First-principles data

compound; space group; system; method; remark; result; observed
FeCo; R3̄m, no. 166; -; DFT (PBEsol); -; "theoretical density 8.771 g/cc; mean nearest-neighbour distance 2.478 angstrom; a 2.495 angstrom; length of lattice vector c 12.10 angstrom; smallest separation between any cobalt atom and another atom 2.478 angstrom"; FeCo (wairauite, Pm-3m): density 8.23 g/cm³ (calculated from X-ray cell)
SnZrNbO₆; P3m1, no. 156; -; DFT (PBE); -; "theoretical density 6.443 g/cc; mean nearest-neighbour distance 2.143 angstrom; a 3.599 angstrom; length of lattice vector c 9.165 angstrom; average distance from the Sn site to its 8 nearest neighbors 2.360 angstrom"; -
Cu₂Au; P3̄m1, no. 164; -; DFT (PBEsol); -; "theoretical density 13.19 g/cc; mean nearest-neighbour distance 2.549 angstrom; a 2.738 angstrom; length of lattice vector c 6.285 angstrom; average distance from the Cu site to its 12 nearest neighbors 2.663 angstrom"; -
ReO3-type tungstia; -; -; DFT (PBE); -; "theoretical density 6.829 g/cc; mean nearest-neighbour distance 1.917 angstrom; a 3.834 angstrom; average distance from the W site to its 6 nearest neighbors 1.917 angstrom"; "a = 3.772 Å (powder); WO3 (P21/c): density 7.16 g/cm³"
NiMo₆Te₈; R3̄, no. 148; -; DFT (PBEsol); -; "theoretical density 8.120 g/cc; mean nearest-neighbour distance 2.651 angstrom; a 10.07 angstrom; length of lattice vector c 11.57 angstrom; average distance from the Te site to its 4 nearest neighbors 2.733 angstrom"; -
NiCo₂Fe; P4/mmm, no. 123; -; DFT-LDA; -; "theoretical density 9.512 g/cc; mean nearest-neighbour distance 2.428 angstrom; a 3.440 angstrom; length of lattice vector c 3.429 angstrom; average distance from the Co site to its 12 nearest neighbors 2.430 angstrom"; -
MnLiAgS₂; I4̄m2, no. 119; -; DFT (PBEsol); not the ground state; "theoretical density 4.585 g/cc; mean nearest-neighbour distance 2.500 angstrom; a 3.821 angstrom; length of lattice vector c 11.60 angstrom; average distance from the Mn site to its 4 nearest neighbors 2.349 angstrom"; -
ordered In₀.₇₅Ga₀.₂₅P; P4̄3m, no. 215; uniaxial [110] strain of -3.6%; DFT (PBEsol); -; "theoretical density 4.741 g/cc; mean nearest-neighbour distance 2.425 angstrom; distance from phosphorus to the closest atom in its first coordination shell 2.362 angstrom; largest P–ligand distance in the first coordination shell 2.532 angstrom; average Poisson strain 0.967 %"; -